Calculated properties

orthorhombic La$_{2}$PtSn$_{3}$ [Imm2] was studied in HISS, where its computed bandgap energy equals 0.00 eV.
rhombohedral CaMnF$_{6}$ [R$\bar{3}$] (+1.5% biaxial strain in the (0001) plane) was studied in r²SCAN, where its softest optical mode frequency at q = 0 (negative if unstable) equals 99.19 cm⁻¹.
Within TASK, tetragonal LiBaScP$_{2}$ [I$\bar{4}$m2] is found to have an electron band mass of 0.54 m_e.
trigonal SnCdTe$_{2}$ [P3m1] (+3% biaxial strain in the (0001) plane) was studied in LDA (remark: without LO-TO splitting), where its highest optical phonon frequency at Γ equals 174 cm⁻¹.
rhombohedral Na$_{3}$VS$_{3}$Se [R3m] was studied in GGA-PBEsol (remark: without LO-TO splitting), where its highest optical phonon frequency at Γ equals 483 cm⁻¹.
Within HSE06+D3, trigonal Sn$_{2}$SiS$_{2}$Se$_{4}$ [P3m1] (at 2 GPa) is found to have a computed bandgap energy of 0.86 eV.
Within BEEF-vdW, orthorhombic Ga$_{3}$Al$_{2}$P$_{3}$Sb$_{2}$ [Imm2] is found to have a formation enthalpy of -0.34 eV/atom.
Within PET-OMat-S (machine-learned potential), C15 TiCr$_{2}$ is found to have a volume per atom of 13.4 A^3/atom. As measured, TiCr2 (P63/mmc) has a volume of 14.05 Å³/atom (diffraction).
Within HSE, orthorhombic zirconium monogermanide (ZrGe) [Cmcm] (+3% biaxial strain in the (001) plane, other dimensions held) is found to have a computed bandgap energy of 0.00 eV. In the lab, unstrained ZrGe (Pnma) shows a band gap of 0 eV (metallic, no gap).
triclinic Cu$_{4}$Sn$_{2}$S$_{2}$TeSe$_{3}$ [P1] was studied in r²SCAN, where its average bond length from Te to its 4 closest atoms equals 2.609 Å.
rhombohedral Na$_{2}$SiSeO$_{6}$ [R3] (+2.25% biaxial strain in the (11-20) plane) was studied in r²SCAN, where its energy relative to the unstrained structure equals 7.008 meV/atom and its half-trace of the in-plane stress tensor (compression negative) equals 4.550 GPa.
6H-silicon carbide was studied in HSE, where its computed bandgap energy equals 2.94 eV. Experimentally, it has a band gap of 3.0 eV (6H, indirect).